Simulation summary

HSE06 gives BaCa3O4 (Cmmm) (at 4.5 GPa) a lattice parameter a of 7.019 angstrom, a b-axis length of 9.888 angstrom, a cell length c of 3.477 angstrom, a density of 4.425 g/cm3, a mean distance to the closest neighbouring atom of 2.420 angstrom and a distance from oxygen to the closest atom in its first coordination shell of 2.365 angstrom. MVS gives coesite (SiO2) (C2/c) a strong optical absorption onset E_onset at 10 μm⁻¹ of 8.879 eV, an optical reflectivity at a wavelength of 589 nm of 4.745 %, an optical constant n at 589 nm of 1.557, an optical extinction coefficient at a wavelength of 589 nm of 0.000, an optical constant n at 193 nm of 1.673 and an optical extinction coefficient at a wavelength of 193 nm of 0.000. Experiment gives it a refractive index of 1.52 (moganite, at 589 nm, mean index). PET-OMat-S (machine-learned potential) gives Al2FeLa3O9 (#65) (uniaxial [010] strain of -0.8%) a strain-induced change in total energy of 0.638 meV atom⁻¹ and an applied uniaxial stress (σ > 0 for tension) of -2.306 GPa. r2SCAN predicts that SbNiH6 (R-3) (at 3 GPa) has an average volume per atom of 8.8 Å3/atom. r2SCAN gives full-Heusler Co2GeMn (under biaxial strain of -1.6% in the (001) plane) an optical reflectivity at a wavelength of 589 nm of 41.73 %, an optical constant n at 589 nm of 4.114, an optical extinction coefficient at a wavelength of 589 nm of 1.444, an optical constant n at 193 nm of 1.839 and an optical extinction coefficient at a wavelength of 193 nm of 1.790. LDA predicts that CO3Pb (#59) (at the lattice parameters of BaCO3) has a computed band gap Eg of 2.98 eV. As measured, unstrained CO3Pb (Pnma) has a band gap of 4.4 eV. r2SCAN predicts that Pt8Zr (#139) has a lattice parameter a of 8.449 angstrom, a cell length c of 3.973 angstrom, a density of 19.34 g/cm3 and a mean distance to the closest neighbouring atom of 2.797 angstrom. When it is measured, a = 8.411, c = 3.96 Å (polycrystal, X-ray diffraction at room temperature). r2SCAN predicts that TiAlN2 (Cm) has a formation energy of -1.57 eV per atom. PBEsol predicts that Fe4B3 (C2/c) (+4.5% shear strain between [001] and [010]) has a net magnetic moment μ of 0.88 Bohr magnetons per atom. PBEsol gives ordered AlP0.4As0.6 (#119) (external pressure of 1 GPa) an average volume per atom of 21.6 Å3/atom. r2SCAN+rVV10 predicts that S2Sn (#166) (under biaxial strain of +1.5% in the (10-10) plane) has a computed band gap Eg of 1.57 eV. In the lab, unstrained S2Sn (CdI2 type, berndtite, P-3m1) shows a band gap of 2.2 eV. HSE06 gives S5SeTeZn7 (#160) (+1.5% strain along [0001], no Poisson relaxation) a computed band gap Eg of 1.07 eV.